Calculations on CaLaAuSi3 (Amm2) with PET-MAD-S 1.6 (machine-learned potential) yield a V/N of 22.0 Å3/atom. With PBE, we obtain for rutile SnO2 (P42/mnm) (-1.2% biaxial strain in the (110) plane) a V/N of 12.4 Å3/atom. When unstrained SnO2 (P42/mnm) is measured, the volume is 11.92 Å³/atom (diffraction). Calculations on Al<sub>2</sub>TiLaO<sub>6</sub> (I-42m) with PBE yield a V/N of 10.3 Å3/atom. Calculations on AlBN2 (Cm) (+0.8% biaxial strain in the (100) plane) with LDA yield a V/N of 8.9 Å3/atom.